Computed values

tetragonal TaMnNi2 (I4/mmm) (at the lattice parameters of TaMnPt2) was studied in DFT-PBEsol, where its electronic DOS in a window of about ±0.2 eV centered on the Fermi energy equals 0.853 states/eV per atom, its mean Fermi velocity ⟨vF⟩ equals 3.291 10⁵ m/s, its spin polarization around the Fermi energy equals -52.96 %, its largest atomic spin magnetic moment equals 2.797 μ_B, its magnetocrystalline anisotropy energy (positive for an easy axis) equals -0.954 meV atom⁻¹ and its E_MCA/V (easy axis positive) equals -10.40 MJ/m³.
Within DFT-r2SCAN, triclinic Ag2CdZn3Ga2S8 (P1) (at a pressure of 8 GPa) is found to have a harmonic mean of the directional hole effective masses of 0.560 m_0.
Within DFT-PBEsol, cubic TiRhPdGa (F-43m) is found to have an electronic DOS in a window of about ±0.2 eV centered on the Fermi energy of 0.872 states/eV per atom and a mean Fermi velocity ⟨vF⟩ of 2.683 10⁵ m/s.
Within rMS-RPBEl, rhombohedral KNaSrCaBr6 (R3) (remark: doubtful: it includes the strain energy of another functional's geometry) is found to have an enthalpy of formation of -1.9 eV/atom.
Within DFT-r2SCAN, monoclinic PbSn2ZnS4 (P2/m) is found to have an electronic DOS in a window of about ±0.2 eV centered on the Fermi energy of 0.056 states/eV per atom.
hexagonal YPt2Al (P6_3/mmc) was studied in BLYP, where its electronic DOS in a window of about ±0.2 eV centered on the Fermi energy equals 0.525 states/eV per atom.
Within optB88-vdW, tetragonal VNbO5 (P4/nmm) is found to have an atomic volume of 13 Å3/atom.
Within DFT-r2SCAN, hexagonal Ti2S (P6_3/mmc) is found to have an atomic volume of 16 Å3/atom. Experimentally, Ti2S (Pnnm) has a volume of 14.72 Å³/atom (diffraction).
Within DFT-HSE06, orthorhombic MgGeSbAs (Ama2) (C2 chemical order, 58% hetero-pairs) (remark: doubtful: it includes the strain energy of another functional's geometry) is found to have an enthalpy of formation of -0.2 eV/atom.
Within PET-OMAD-S (machine-learned potential), tetragonal Pt2RhAl3 (P4/mmm) is found to have a bulk modulus B0 of 189 GPa.
hexagonal PdNi5 (P-62m) was studied in PET-OMat-S (machine-learned potential), where its second-order elastic constant C44 equals 49.20 GPa, its Poisson's ratio (Hill) equals 0.351, its polycrystalline longitudinal sound velocity equals 5.410 km/s, its vt (polycrystal) equals 2.594 km/s and its Debye temperature ΘD from the average sound velocity equals 383.1 K.
Within DFT-HSE06, Cs4Ca2Cl4IBr3 (Amm2) (-0.5% uniaxial strain along [010]) is found to have an atomic volume of 39 Å3/atom.